First-principles data

When the silicon nitride wet-etch step in which water, aided by HF, cleaves the Si-N bond of the model cluster Si(NH<sub>2</sub>)<sub>2</sub>(OH)-NHSiH<sub>3</sub> in aqueous solution (with 3 extra explicit water molecules and 1 M etchant, via an associative route) is calculated with LC-ωPBE-D3(BJ)/SMD//B3LYP-D4 (remark: this method missed its lab check; probably overstates the barrier, as another protonated group would leave first; ωB97M-V's Si-N barriers are far below those from measured etch rates), the effective activation Gibbs energy at 25 °C (maximum rise above the lowest preceding minimum, reactants and off-path minima included) is 53.6 kJ/mol and the per-bond log10 TST rate (rate in s⁻¹) for 1 M etchant at T = 25 °C is 3.4.
When a free-standing (101) film of 6 cation layers cut from polar orthorhombic (Pca21) Hf0.5Zr0.5O2 (polar axis c, Hf and Zr in alternate planes, 1×2 cell, with 1 × (O²⁻ added on the positive face and O²⁻ taken off on the negative face) per 74 Å² cell) is calculated with r²SCAN+rVV10 (remark: the same calculation in HSE06 missed its lab check; the k-mesh can miss a band edge), the bulk-based ionization potential (IP) of the positive polar face is 7.11 eV and the ionization energy from the bulk VBM at the negative polar surface is 6.52 eV.
When Br substituting for Se in free-standing monolayer 1T-ZrSe<sub>2</sub> is calculated with HSE06 (remark: a carrier spreads over the cell; such sites, shapes and spins missed their lab check), the total spin magnetization for charge state 0 is 1 μ_B, the distance from Br to the nearest Zr atom, charge state q = 0 is 2.87 Å and the Q<sub>B</sub>(Br) at q = 0 is -0.68 e.
We ran r²SCAN+rVV10 on the reaction C4H10O3P* + H* → C4H10 + HO3P* at a full inhibitor layer of butylphosphonic acid (bound by BuPO3H2 + OH* → PC4H10O3* + H2O; 3.4 per nm²) on amorphous SiO2 with 4.1 OH per nm² (1.45 nm² cell) (remark: this method missed its lab check on layers' densities and losses; one patch of a glass that a learned potential made; other bonds change too; the slab has a lower form) and found that its reaction energy before product desorption is 2.54 eV, its reaction energy including product desorption is 3.02 eV and its desorption energy E<sub>des</sub> of the gas-phase product is 0.48 eV.
When a Ga atom (neighbours O at 1.81, 1.88 and 1.90 Å; nearest metal Zn at 2.92 Å; 1.73 Å from the defect) with the most spin in its sphere at an O vacancy (charge +1; the missing O was bonded to 2 Ga and 1 Zn; nearest metals Ga at 1.7 Å, Ga at 1.8 Å, Zn at 2.0 Å, Ga at 2.7 Å and Zn at 3.4 Å) in amorphous In-Ga-Zn-O (In:Ga:Zn = 1:3:2) is calculated with HSE06 on r²SCAN geometries (remark: a learned potential made the glass; this form is never the stable one in HSE06), the local s spin magnetization inside the PAW sphere is 0.089 electrons, the p spin population ρ<sub>p</sub> inside the atom's PAW sphere is 0.108 electrons and the n<sub>d</sub>↑ − n<sub>d</sub>↓ in the atom's PAW sphere is 0.011 electrons.
When HfCo<sub>2</sub>Si<sub>2</sub> (space group I4/mmm) (single-crystalline, (111) top surface, in-plane current with I ⟂ [1-10], specularity parameter p = 0 at all surfaces) is calculated with r²SCAN + a Boltzmann size-effect model (remark: not checked against measurements; its bulk resistivity comes from a calculation that missed its lab check), the ρ<sub>film</sub> (5 nm, 295 K) is 15.4 μΩ·cm, the ρ<sub>film</sub> (10 nm, 295 K) is 11.8 μΩ·cm and the ρ<sub>film</sub> (20 nm, 295 K) is 9.96 μΩ·cm.
We ran rev-vdW-DF2 on adsorbed CH<sub>2</sub>N(CH<sub>2</sub>)NH<sub>2</sub> on Ir(111) (remark: this method missed its lab check) and found that its formation energy E<sub>f</sub> with respect to gaseous CH<sub>4</sub>, NH<sub>3</sub> and H<sub>2</sub> is 1.91 eV.
We ran transition-state theory on r²SCAN+rVV10 (no better than guessing on published processes) on the initial uptake of bis(ethylcyclopentadienyl)ruthenium after the inhibitor butanal (100 Pa; a layer with a one-molecule gap in each cell wherever it stays) on bare Ru(0001) vs. monoclinic ZrO<sub>2</sub>(-111) hydroxylated to 4.5 nm⁻² bridging OH (p<sub>precursor</sub> = 10 Pa) (remark: this method missed its lab check on sticking probabilities; first steps on ideal surfaces, not a film's selectivity; this approach missed its lab check on selectivity; uptake on Ru(0001) may be too high; uptake on ZrO2 is rough) and found that its lg of the substrate-to-substrate uptake rate ratio, Ru(0001) divided by ZrO<sub>2</sub>, T = 150 °C is 22.4, its lg of the substrate-to-substrate uptake rate ratio, Ru(0001) divided by ZrO<sub>2</sub>, T = 250 °C is 13.8 and its lg of the substrate-to-substrate uptake rate ratio, Ru(0001) divided by ZrO<sub>2</sub>, T = 350 °C is 12.5.
When gaseous Y(NH2)3 (name: triamidoyttrium) is calculated with ωB97X-D3(BJ), the Hirshfeld charge q(Y) is 0.90 e and the charge on each amido ligand (Hirshfeld) is -0.30 e.
We ran PBE0-D3(BJ)//ωB97X-D3(BJ) on the gas-phase ion-pair formation e⁻ + C5Me5H → C5Me5⁺ + H⁻ + e⁻ (parent molecule: pentamethylcyclopentadiene) (remark: not checked against measurements) and found that its thermodynamic threshold energy at 0 K is 9.24 eV.
When an O atom (bonded to 1 In, 1 Ga and 2 Zn; 2.89 Å from the defect) at an O vacancy holding one H (charge -1; as H on metal; the missing O was bonded to 1 Ga and 2 Zn; nearest metals Ga at 1.8 Å, Zn at 2.0 Å, Zn at 2.7 Å, Ga at 3.0 Å and Ga at 3.3 Å) in a-InGaZnO<sub>4</sub> obtained at a quenching rate of 3 K ps⁻¹ is calculated with HSE06 on r²SCAN geometries (remark: such values missed their lab check; a learned potential made the glass; metals trap two of the electrons, and in HSE06 such forms are almost never as stable as charge +1; includes a lasting rearrangement of the glass), the ¹⁷O NMR quadrupolar coupling parameter C_Q is -2.39 MHz.
When iridium monosilicide (space group Pnma) (off-stoichiometric, +0.2 at.% Ir) is calculated with r²SCAN + dilute-defect thermodynamics (remark: this method missed its lab check on diffusion in compounds; the perfect crystal would probably distort at 0 K; a lower path may exist; the crystal distorts easily, so it may depend on the cell; may not be converged with the cell's size), the effective activation energy of Ir vacancy diffusion along the c axis at 300 °C (formation + migration) is 5.84 eV, the effective activation energy of Si vacancy diffusion along the c axis at 300 °C (formation + migration) is 2.49 eV, the total effective activation energy Q<sub>c</sub> for diffusion parallel to the c axis by the Ir antisite/vacancy defect pair at 300 °C, sum of formation and migration terms is 2.10 eV, the total effective activation energy Q<sub>c</sub> for diffusion parallel to the c axis by the Si antisite/vacancy defect pair at 300 °C, sum of formation and migration terms is 11.07 eV, the effective activation energy for divacancy-mediated diffusion along the c axis at 300 °C (formation + migration) is 5.15 eV and the effective activation energy of Ir interstitial diffusion along the c axis at 300 °C (formation + migration) is 3.21 eV.
We ran r²SCAN+rVV10//rev-vdW-DF2 on CH2OH adsorbed on Si-terminated PtSi(011) (axes b < a < c) (remark: the same calculation in rev-vdW-DF2 missed its lab check) and found that its formation energy E<sub>f</sub> with respect to gaseous CH<sub>4</sub>, H<sub>2</sub>O and H<sub>2</sub> is 0.47 eV.
When the reaction [C5H4N]* + Ru(PhEt)(Et-chd) → [C5H4N]Ru(PhEt)* + Et-chd (Ru(PhEt)(Et-chd) = (1-ethyl-1,4-cyclohexadiene)(ethylbenzene)ruthenium) at a full inhibitor layer of pyridine (bound by pyridine → C5H4N* + ½ H2; 4.5 per nm²), less one molecule per cell, on clean TiN (100) facet (supercell area of 1.78 nm²) is calculated with rev-vdW-DF2//r²SCAN+rVV10 (remark: not checked against measurements; from a constrained structure, not a true saddle), the apparent barrier (transition state vs. separated reactants) is 4.81 eV.
We ran ωB97M-V//ωB97X-D3(BJ) on the gas-phase dissociation SiHMe2⁻ → SiMe2 + H⁻ (remark: not checked against measurements) and found that its 0 K dissociation energy is 2.91 eV.
We ran transition-state theory on ωB97M-V//r²SCAN+rVV10 on the reaction O-H* + HfCp(OMe)3 → O-Hf(C5H5)(OMe)2* + MeOH (HfCp(OMe)3 = (cyclopentadienyl)trimethoxohafnium) on non-crystalline Ta<sub>2</sub>O<sub>5</sub> with 4.7 surface OH groups per square nanometer (A = 1.27 nm², P = 10 Pa) (remark: r2SCAN+rVV10 missed its lab check on sticking probabilities; one patch of a glass that a learned potential made; the slab has a lower form; with estimated vibrations) and found that its log10 of the backward rate constant (s⁻¹) at 250 °C is 8.4 and its log10 of the reaction probability at 250 °C is 0.0.
When michenerite (BiPdTe) (r²SCAN geometry) is calculated with HSE06 (remark: without dispersion, so weakly bound layers or chains may lie too far apart), the ρ₀λ product (constant mean free path approximation) is 22.0 ×10⁻¹⁶ Ω m².
We ran scalar-relativistic Hartree-Fock on a free pair of neutral beryllium and cadmium atoms (zero of energy at infinitely separated atoms, lowest electronic state obtained) (remark: not checked against measurements) and found that its interaction energy at a separation of 1.5 Å is 7.198 eV, its interaction energy at a separation of 1.6 Å is 5.342 eV, its interaction energy at a separation of 1.8 Å is 3.039 eV, its interaction energy at a separation of 2 Å is 1.643 eV, its interaction energy at a separation of 2.2 Å is 0.833 eV and its interaction energy at a separation of 2.4 Å is 0.439 eV.
When NH<sub>3</sub> on a Ge(100)-(2×1) slab whose dimers each hold one SH and one H, with all SH on the same side of the row (associative (non-dissociative) adsorption at 0.78 nm⁻²) is calculated with r²SCAN+rVV10, the total Bader charge summed over the adsorbate atoms, net of nuclear charge is 0.06 e and the adsorption-induced vacuum level shift is -0.42 eV.
When Mo–ligand bond scission on Mo(110) (Mo((CH<sub>3</sub>)<sub>3</sub>CN)2* → Mo((CH<sub>3</sub>)<sub>3</sub>CN)* + (CH<sub>3</sub>)<sub>3</sub>CN*) is calculated with harmonic transition-state theory on RPBE//rev-vdW-DF2 (remark: a bond is so stretched that an adsorbate may be little more than its pieces; a ligand is bound by another atom than usual; the saddle is mainly another motion than the bond's breaking), the log10 of the reverse rate constant in s⁻¹ at 300 °C, per site at unit coverages is 4.4.
When the reaction Ru(C2H5)Cp(CO)2* + O* → Ru(C2H5)Cp(CO)* + CO2* on Ru(0001) precovered with 7.5 O per nm² (A = 1.59 nm²) is calculated with r²SCAN+rVV10//rev-vdW-DF2 (remark: the same calculation in rev-vdW-DF2 missed its lab check on clean surfaces' barriers; the clean surface's value is doubtful; the barrier may be too low, as DFT didn't follow the whole path; the clean surface's cell may differ in width), the transition-state energy relative to that on the clean surface, both referenced to the gas phase is 1.91 eV.
When an In atom (bonded to 6 O at 2.13 to 2.26 Å) in amorphous In-Ga-Zn-O (In:Ga:Zn = 3:2:1) (melt-quench model no. 2, without defects) is calculated with LAK on r²SCAN geometries (remark: such values missed their lab check, which had only other elements; a learned potential made the glass), the C_Q (e²qQ/h) of ¹¹⁵In is -64 MHz.
When a freestanding (001)-oriented ZrO<sub>2</sub> thin film 6 cation layers thick, cut from the ferroelectric orthorhombic Pca2_1 phase (polar axis along c, 1×2 supercell (53 Å²) with 2 OH⁻ adsorbed on the positive surface and 2 H⁺ on the negative surface, 1 Sr substituting for Zr and 1 oxygen vacancy, dopants in the outermost cation layer of the positive polar surface) is calculated with LDA on r²SCAN+rVV10 geometries (remark: the same calculation in r2SCAN+rVV10 missed its lab check), the segregation energy from the film's middle (negative if favorable) is -1.255 eV per Sr.
We ran HISS on an O vacancy holding one H in amorphous In-Zn oxide (In:Zn = 2:1) (mean over sites) (remark: a learned potential made the glass; not checked against measurements; leaves out levels buried in the valence band, so may be too shallow; some of its traps are shallow in r2SCAN, and may ionise in a larger cell) and found that its filled KS defect level vs. CBM, q = -1 is -0.97 eV.
We ran r²SCAN+rVV10 on clean In<sub>0.5</sub>Ga<sub>0.5</sub>As(110) with adsorbed NH<sub>3</sub> (associative (non-dissociative) adsorption at 0.69 nm⁻²) (remark: the alloy is an ordered stand-in) and found that its total Bader charge summed over the adsorbate atoms, net of nuclear charge is 0.09 e and its adsorption-induced vacuum level shift is -0.47 eV.
We ran PBEsol + transition-state theory with r²SCAN vibrations on Al<sub>5</sub>W (space group P6<sub>3</sub>22) (exactly stoichiometric) (remark: the same calculation in r2SCAN missed its lab check on diffusion in compounds; a lower path may exist) and found that its E<sub>a</sub>(W, ∥ c, 300 °C) for net transport, non-tracer is 4.96 eV, its lg D of W parallel to c at 100 °C, mass-transport diffusivity rather than tracer diffusivity, D in cm² s⁻¹ is -66.5, its lg D of W parallel to c at 300 °C, mass-transport diffusivity rather than tracer diffusivity, D in cm² s⁻¹ is -43.1 and its lg D of W parallel to c at 400 °C, mass-transport diffusivity rather than tracer diffusivity, D in cm² s⁻¹ is -36.6.
When Al_2 on clean W-terminated WC(0001) (lowest-energy geometry found, no chemical reaction with the support) is calculated with PBEsol (remark: the same calculation in r2SCAN+rVV10 missed its lab check), the per-atom dissociation energy of the supported cluster into isolated adatoms is 0.47 eV, the binding energy of one atom to the rest of the adsorbed cluster, relative to an isolated adatom (positive if bound) is 0.95 eV, the formation energy per metal atom (reference: bulk metal) is -0.10 eV and the average energy per atom needed to remove all atoms of the cluster from the surface to vacuum as free atoms is 3.91 eV.
We ran B2GP-PLYP-D3(BJ)//ωB97X-D3(BJ) on the gas-phase dissociative ionization e⁻ + RuCpCl(CO) → RuCp(CO) + Cl⁺ + 2 e⁻ (remark: not checked against measurements) and found that its thermodynamic threshold energy at 0 K is 17.05 eV.
We ran optB88-vdW//rev-vdW-DF2 on CdI2-type cobalt(II) bromide (remark: open d shells are described poorly without a U; on a k-mesh that can miss the band edges) and found that its calculated bandgap energy is 0.3 eV. In experiments on CoBr2 (P-3m1), the band gap is 3.0 eV (film, 1 layer, scanning tunnelling spectroscopy).
When wurtzite-structure GaN containing 8.33 at.% magnesium and 8.33 at.% tin relative to total cations (fully relaxed, single Ga<sub>40</sub>Mg<sub>4</sub>Sn<sub>4</sub>N<sub>48</sub> SQS) is calculated with r2SCAN (remark: not checked against measurements), the thickness-mode electromechanical coupling coefficient kt² is 2.3 %.
We ran PBEsol on HSE06 geometries on Fe on Ga's site in wurtzite GaN (space group P63mc) (charge -1, spin 2, about Cs symmetry, nucleus: Ga with 4 N at 1.90 to 1.97 Å, 3.18 Å from the atom with the most spin) (remark: not a gapped ground state in this method; the isotropic part lacks core polarization) and found that its gallium-69 contact hyperfine constant is 9.44 MHz and its Ga-69 dipolar hyperfine constant A<sub>dip</sub> (A∥ = A<sub>iso</sub> + 2A_dip) is 0.80 MHz.
When Sb_i in amorphous Si<sub>2</sub>N<sub>2</sub>O (charge state q = +1, electron chemical potential at midgap, average over the cells' most stable sites) is calculated with r²SCAN+rVV10 on r²SCAN geometries (remark: not checked against measurements; a learned potential made the glass; the guest binds to a flaw of the glass in some cells), the E<sub>sol</sub> (ref. bulk Sb) is 2.52 eV and the solution energy referenced to the isolated Sb atom is -0.27 eV.